Calculated properties

| Compound | Space group | Case | Method | Remark | Result | experiment |
|---|---|---|---|---|---|---|
| PdK₂Cl₄ | P4/mmm | - | DFT (PBEsol) | - | C33 24.39 GPa; C44 7.46 GPa; Poisson's ratio νH in the Hill approximation 0.255; polycrystalline longitudinal elastic wave velocity vl 3.043 km s⁻¹; polycrystalline transverse sound velocity 1.746 km s⁻¹; Debye temperature derived from elastic moduli 188.9 K | - |
| ZnRh₂Ir | I-4m2 | - | DFT (PBEsol) | - | density of states within about 0.2 eV of the Fermi energy 0.681 states/eV per atom; ⟨vF⟩ 3.736 10⁵ m/s; GH 115.4 GPa; aggregate Young's modulus Y (VRH) 302.5 GPa; C11 374.9 GPa; C12 216.1 GPa | - |
| TiWNbC₃ | Amm2 | - | DFT (r2SCAN) | - | density 9.128 g/cm³; mean nearest-neighbor separation 2.206 Å; unit-cell parameter a 2.814 Å; b-axis length 2.985 Å; cell parameter along the c axis 15.62 Å; average distance from the Ti site to its 6 nearest neighbors 2.240 Å | - |
| NbCu3 | P4/mmm | - | DFT (LDA) | - | V/N 12.5 Å3/atom | - |
| CdZnMg₄O₆ | C2/m | - | RPA@r2SCAN | - | E_f -2.48 eV/atom | - |
| RbAg2RhF6 | R-3 | - | r2SCAN+D3(BJ)-ATM+SOC | - | theoretical bandgap energy 2.09 eV | - |
| AlIn₂NP₂ | I-4m2 | - | DFT (PBEsol) | - | C44 51.21 GPa; Poisson's ratio νH in the Hill approximation 0.306; Vickers hardness (empirical model) 6.055 GPa; polycrystalline longitudinal elastic wave velocity vl 5.602 km s⁻¹; polycrystalline transverse sound velocity 2.960 km s⁻¹; Debye temperature derived from elastic moduli 362.3 K | - |
| K2TlAsBr6 | R3 | - | hybrid DFT (HSE06) | - | theoretical bandgap energy 2.34 eV | - |
| Ga₇NAs₆ | I-4m2 | - | PET-OMAD-S (machine-learned potential) | - | C44 51.66 GPa; Poisson's ratio νH in the Hill approximation 0.268; Vickers hardness (empirical model) 6.074 GPa; polycrystalline longitudinal elastic wave velocity vl 4.825 km s⁻¹; polycrystalline transverse sound velocity 2.717 km s⁻¹; Debye temperature derived from elastic moduli 327.7 K | - |
| ordered InAs₀.₂₅Sb₀.₇₅ | Pmm2 | (001)-plane biaxial strain: +2%, cell clamped out of plane | DFT (r2SCAN) | without LO-TO splitting | ω_max(Γ) 191 cm-1 | - |
| InHfMg₂ | P4/mmm | - | DFT (PBEsol) | - | lowest zone-centre optic mode frequency (negative when imaginary) 115.0 cm-1; basal-plane ρe-ph at room temperature 14.09 uOhm cm; phonon-induced electrical resistivity in the c direction at room temperature 15.47 uOhm cm; dimensionless electron–phonon coupling λel-ph 0.187; mean free path of electrons at room temperature 13.28 nm | - |
| CuRh₄ | I4/m | - | PET-OMat-S (machine-learned potential) | - | V/N 13.7 Å3/atom | - |
| Al₅Ge | Cmmm | - | hybrid DFT (HSE06) | - | density of states within about 0.2 eV of the Fermi energy 0.316 states/eV per atom | - |
| Ta4Mo | R-3m | - | HSE03 | - | V/N 17.5 Å3/atom | - |
| InGa2Al | Pmmm | - | DFT (PBEsol) | without LO-TO splitting | ω_max(Γ) 240 cm-1 | - |
| ZnCd₄MgS₆ | P3m1 | - | GLLB-SC | - | CBM effective mass 0.20 mₑ | - |
| VTiHfN₃ | P3m1 | +0.8% (0001) biaxial strain | hybrid DFT (HSE06) | - | theoretical bandgap energy 0.00 eV | - |
| ZnCs₄P₂ | R-3m | +1.6% (0001) biaxial strain | DFT (PBEsol) | doubtful | ε(0) 9.8 | - |
| Al₂RhTi | P-6m2 | - | DFT (LDA) | - | E_f -0.52 eV/atom | - |
| NbNaSe₃ | R-3 | - | DFT (PBEsol) | doubtful | ε∞ (isotropic average) 12.33; static refractive index n(0) averaged over directions 3.511 | - |
| TiYO | P4/nmm | - | hybrid DFT (HSE06) | - | theoretical bandgap energy 0.00 eV | - |
| Ba2AlTaO6 | Fm-3m | - | DFT (r2SCAN) | - | lowest zone-centre optic mode frequency (negative when imaginary) 140.6 cm-1; directionally averaged lattice thermal conductivity κL at room temperature 8.576 W/m-K; isotropic average of the lattice thermal conductivity tensor at room temperature in the absence of isotopic disorder 8.613 W/m-K | - |
| SnPbGe2 | P3m1 | - | PET-OMat-S (machine-learned potential) | - | V/N 31.8 Å3/atom | - |
| hcp Fe | P63/mmc | - | MEAM (force field) | - | V/N 11.8 Å3/atom | Fe (Im-3m): volume 11.76 Å³/atom (298 K, diffraction) |
| GeSiCSn | Cc | at 2.5 gigapascals | DFT (r2SCAN) | - | lowest zone-centre optic mode frequency (negative when imaginary) 101.7 cm-1 | - |
| BiSb₃Te₄Br₄ | Cm | - | MACE-MPA-0+D3(BJ) (machine-learned potential) | - | GH 8.42 GPa; aggregate Young's modulus Y (VRH) 22.10 GPa; maximum zone-centre phonon frequency ω_max of the modelled cell 176.4 cm-1; mixing energy relative to SbTeBr and BiTeBr in the P21/m structure 0.239 meV atom⁻¹; Poisson's ratio νH in the Hill approximation 0.313 | - |
| Ta2Nb2Mn | Fmmm | - | DFT (PBEsol) | doubtful: it relaxed to a cell whose proportions differ from the given one's by over 8% | V/N 16.0 Å3/atom | - |
| Al₂InN₃ | Cmc2₁ | - | WC | - | theoretical bandgap energy 2.17 eV | - |
| rhombohedral BaTiO3 | R3m | +1.6% biaxial strain in the (0001) plane | DFT (PBEsol) | without LO-TO splitting | ω_max(Γ) 510 cm-1 | unstrained BaTiO3 (R3m): highest zone-centre phonon 522 cm⁻¹ (single crystal, Raman scattering) |
| cubic CdS | F-43m | sheared by +1.5% between the [110] and [001] axes | DFT (r2SCAN) | - | strain energy Es 0.472 meV atom⁻¹; tangential stress 0.387 GPa | - |
| In₂Ga₄PSb₅ | P3m1 | - | DFT (PBEsol) | - | V/N 29.1 Å3/atom | - |
| ScLaNa₂Te₄ | P2/m | - | DFT (PBEsol) | - | K0 32 GPa | - |